r2SCAN run on intermetallic TiAg in P6̄m2, no. 187 finished: volume = 17 Å³/atom; vs expt.: TiAg (P4/mmm): volume 17.17 Å³/atom (diffraction)